Pb₂AcIClF₅(131̄) slab [C2, #5] by r2SCAN+rVV10 -> surface formation energy 0.5 J m⁻²
CaNiSi₂O₆ clinopyroxene by r2SCAN+U -> average volume per atom 11 Å³ per atom; vs measured: volume 10.89 Å³/atom (diffraction)
Ti16Cu11P16S8 [P-3m1], (0001) surface, slab: large by r2SCAN -> E_ads of H₂O (r2SCAN) -0.79 eV
Hf₂B₂O₇ [P1̄, #2] by r2SCAN -> average volume per atom 9 Å³ per atom
Mg₂CuIn₈(100) slab [P4/mmm, #123] by r2SCAN -> surface formation energy 0.5 J m⁻²
K₃MoO₅ [R3̄m, #166] by r2SCAN -> average volume per atom 20 Å³ per atom
Zr₃(CN₂)N₃ [Pmmm, #47] by r2SCAN -> mass density 4.59 g cm⁻³, ΔE vs. competing phases 163 meV atom⁻¹, cohesive energy per atom 6.69 eV/atom, density of states at the Fermi energy 0.09 per eV per atom
Nb₃Ni₂Si(112) slab [Cmcm, #63], NM calculation by r2SCAN -> electron work function 4.2 eV
Ba₄Sr₄Y₄Al₃SiO₁₇N₂F [Cm, #8] by r2SCAN -> shear modulus G 71 GPa, modulus of elasticity 176 GPa
V₂AlB₈ [C2/m, #12] by r2SCAN -> largest atomic magnetic moment 0.65 μB, saturation magnetic polarisation J_s 0.00 T, magnitude of the spin polarization at the Fermi level 0.00 %, E(lowest non-FM order) − E(FM) -24 meV per magnetic atom
Th₂HfSe₆ [P3̄1m, #162] by r2SCAN+rVV10 -> bulk modulus B_0 29 GPa
Ca4PbO5 [I4/m] by HSE06 -> theoretical lowest direct bandgap 3.50 eV, theoretical E_g^SOC 2.73 eV, mass density 5.07 g cm⁻³, ΔE vs. competing phases 73 meV atom⁻¹
BaNi3O7 [R-3], (2-1-13) surface, no spin by r2SCAN+U -> surface formation energy 1.2 J m⁻²
Li₂NbO₃ [Immm, #71] by r2SCAN -> average volume per atom 9 Å³ per atom
AlIrTa₂O₈ [P4̄2₁m, #113] by HSE06 -> total magnetic moment per atom 0.0 Bohr magnetons per atom
Sr₃MgCdAs₂Se₂ [R3m, #160] by an optimally tuned hybrid (PBE-based) -> tuned short-range Fock exchange fraction α 31.0 %, Wannier function spread (tuning orbital) 3.35 Å²
LiMgCl₃ [R3c, #161] by HSE06 -> theoretical lowest direct bandgap 6.81 eV
Rb3Hf2I7 [C2/c] by HSE06 -> theoretical electronic band gap 1.2 eV
ThTeSe [Pnma, #62] by r2SCAN+rVV10 -> bulk modulus B_0 83 GPa
ZnGa₂Se₂S₂ [P4̄2m, #111] by QSGW -> smallest direct gap from quasiparticle self-consistent GW 3.39 eV
NiZr₂Te₄ [P1̄, #2] by r2SCAN -> heat of formation -0.9 eV/atom
SrV₆O₁₅ [P1, #1] by r2SCAN+U -> shear modulus G 47 GPa, modulus of elasticity 121 GPa
Zn2Ni(BF4)2F6 [R-3] by HSE06 -> theoretical electronic band gap 3.2 eV
Pt₃Te₈ [R3̄, #148] by r2SCAN -> heat of formation -0.3 eV/atom